DFT results

We ran GGA-PBEsol on monoclinic ZrO2 (P21/c) (-2% biaxial strain in the (001) plane) and found that its lattice constant a is 5.026 angstrom, its b-axis lattice constant is 5.108 angstrom, its unit-cell edge length c is 5.400 angstrom, its theoretical density is 5.977 g/cm³, its mean distance to the closest neighbouring atom is 2.052 angstrom and its shortest bond length from O to its first coordination sphere is 2.014 angstrom. Experiment gives ZrO2 (P21/c) a = 5.148, b = 5.203, c = 5.316 Å (on the paper's own axes). Experiment gives unstrained ZrO2 (monoclinic, P21/c) a density of 5.83 g/cm³ (theoretical density).

We ran GGA-PBE on Fe$_2$Co$_3$Ag$_3$ (Pmmm) and found that its V/N is 14 Å3/atom.

We ran GGA-PBE on ordered In$_{0.25}$Ga$_{0.5}$Al$_{0.25}$As (Cm) (remark: doubtful: the gap is so narrow that the bands may be inverted) and found that its direction-averaged hole mass m$_h$ (harmonic mean) is 0.048 m_e.

When tritantalum pentanitride (Cmcm) (ε$_{biax}$ = -0.8% in the (001) plane) is calculated with GGA-PBE, the CBM effective mass is 0.40 m_e.

We ran GGA-PBEsol on SnSi3C4 (P-43m) and found that its lowest ω$_{opt}$(Γ) (< 0 if imaginary) is 219.5 cm-1.

We ran PET-OMat-S (machine-learned potential) on Zn$_6$S$_2$Se$_3$Te (Cm) (-1.2% uniaxial strain parallel to [010]) and found that its V/N is 23 Å3/atom.

When indium sesquioxide (R3m) is calculated with r²SCAN, the theoretical density is 6.868 g/cm³, the mean distance to the closest neighbouring atom is 2.124 angstrom, the lattice constant a is 3.507 angstrom, the unit-cell edge length c is 18.91 angstrom and the d$_{avg}$ (In site to first-shell neighbours) is 2.176 angstrom. Experimentally, In2O3 (bixbyite, Ia-3) has a density of 7.12 g/cm³ (theoretical density from X-ray cell).

When Pb$_3$HfNb$_2$O$_9$ (Cmmm) (ε$_{biax}$ = -2% in the (001) plane) is calculated with GGA-PBEsol, the lattice constant a is 5.651 angstrom, the b-axis lattice constant is 16.82 angstrom, the unit-cell edge length c is 4.113 angstrom, the theoretical density is 9.599 g/cm³, the mean distance to the closest neighbouring atom is 2.155 angstrom and the shortest bond length from Pb to its first coordination sphere is 2.766 angstrom.

We ran GGA-PBEsol on PtSe (P4$_2$/mmc) (remark: without LO-TO splitting) and found that its highest Γ-point phonon frequency is 285 cm-1.

When Cu$_2$ZnSiO$_4$ (P$\bar{3}$m1) is calculated with GGA-PBE, the theoretical density is 5.302 g/cm³, the mean distance to the closest neighbouring atom is 1.874 angstrom, the lattice constant a is 2.953 angstrom, the unit-cell edge length c is 11.80 angstrom and the ⟨d⟩ from the Si site to its 6 NNs is 1.923 angstrom.

When LaLuAl$_2$O$_6$ (P4/mmm) (P = 7.5 GPa) is calculated with GGA-PBEsol, the V/N is 10 Å3/atom.

We ran r²SCAN on TiSiC$_2$ (P3m1) (remark: doubtful) and found that its direction-averaged hole mass m$_h$ (harmonic mean) is 0.738 m_e.

We ran LDA on ordered Ta$_{0.5}$Nb$_{0.5}$Co$_3$ (P4/mmm) and found that its V/N is 11 Å3/atom.

We ran GGA-PBEsol on ordered Hf$_{0.5}$Zr$_{0.5}$NbN$_2$ (P2/m) (ε$_{biax}$ = +1.6% in the (001) plane) and found that its distance from Hf to its farthest first-shell neighbor is 2.220 angstrom and its out-of-plane strain normal to (001) is -1.467 %.

We ran PBE+rVV10L on L12 Ni$_3$Ge (remark: doubtful: it includes the strain energy of another functional's geometry) and found that its ΔE$_f$ is -0.3 eV per atom. In experiments on Ni3Ge (Pm-3m), the formation enthalpy is -117 kJ/mol.

When CoNi$_2$B$_3$ (Cmcm) is calculated with GGA-PBEsol, the DOS near E$_F$ (about ±0.4 eV) is 0.411 states/eV per atom and the relative energy vs. Amm2 ordering is 0.711 meV/atom.

When TaRuO4 (P21/c) is calculated with revPBE, the highest spin magnetic moment among all atomic sites is 0.789 μ_B.

We ran GGA-PBEsol on a 2D form of B$_2$PN and found that its electron affinity (EA) is 3.2 eV.

We ran SevenNet-l3i5 (machine-learned potential) on ordered Sn$_{0.2}$Ge$_{0.8}$ (I$\bar{4}$m2) and found that its V/N is 26 Å3/atom.

When ordered In$_{0.25}$Ga$_{0.75}$Te (P3m1) is calculated with PET-MAD-S 1.6+D3(BJ) (machine-learned potential), the ΔE$_f$ is -0.4 eV per atom.

When Ga5P2As2Sb (R3m) (-3% biaxial strain in the (0001) plane) is calculated with GGA-PBE, the E(ε) − E(0) is 20.59 meV/atom and the average in-plane stress (tensile positive) is -4.602 GPa.

We ran GGA-PBEsol on KLaSn$_2$O$_6$ (P4/mmm) (ε$_{biax}$ = +1% in the (001) plane) and found that its V/N is 14 Å3/atom.

When ordered Zn$_{0.75}$Hg$_{0.25}$Te (P6$_3$mc) is calculated with Stillinger-Weber (force field) (remark: without LO-TO splitting), the highest Γ-point phonon frequency is 273 cm-1.

When Ba2Mn5C4 (Fmm2) is calculated with GGA-PBE, the magnetization M is 0.0 μB per atom.

When CSiO4 (F-43m) is calculated with GGA-PBEsol, the calculated bandgap energy is 5.9 eV.

When HfTi3VN5 (Cm) is calculated with LAK, the DOS near E$_F$ (about ±0.2 eV) is 0.377 states/eV per atom.

When monoclinic Li$_2$MnS$_2$O$_8$ is calculated with PBE+U, the highest spin magnetic moment among all atomic sites is 4.660 μ_B. In the lab, it shows an ordered moment of 4.59 μB (for Mn, 1.85 K, neutron powder diffraction).

We ran PBE+D3 on Bi (Fmmm) and found that its V/N is 34 Å3/atom. In experiments on Bi (R-3m), the volume is 35.38 Å³/atom (diffraction).

When PdAs$_2$S$_6$ (C2/m) is calculated with rev-vdW-DF2, the DOS near E$_F$ (about ±0.2 eV) is 0.272 states/eV per atom.

We ran AM05 on ordered HgSe$_{0.5}$Te$_{0.5}$ (R3m) (constrained to the Cd$_2$SeTe lattice) and found that its lowest ω$_{opt}$(Γ) (< 0 if imaginary) is 21.86 cm-1.

We ran GFN1-xTB (tight binding) on WZ aluminium arsenide and found that its second-order elastic constant C$_{44}$ is 22.05 GPa, its ν (Hill average) is 0.321, its empirically estimated Vickers hardness is 4.142 GPa, its isotropic aggregate V$_P$ is 5.158 km/s, its polycrystalline transverse sound velocity is 2.651 km/s and its θ$_D$ from elastic constants is 317.0 K. When AlAs (F-43m) is measured, the longitudinal speed of sound is 5.7 km/s (approximate, derived from GaAs/AlAs superlattice line frequencies with elastic model, along growth axis, Raman folded acoustic phonons). When AlAs (cubic, F-43m) is measured, the Debye temperature is 417 K (300 K). When AlAs (sphalerite, F-43m) is measured, the microindentation hardness is 5 GPa (50 g load). When AlAs (zincblende, F-43m) is measured, the Poisson's ratio is 0.3.

We ran PET-OMAD-S (machine-learned potential) on SnZrO$_3$ (Pm$\bar{3}$m) and found that its isotropic aggregate V$_P$ is 6.533 km/s, its polycrystalline transverse sound velocity is 3.445 km/s and its θ$_D$ from elastic constants is 475.3 K.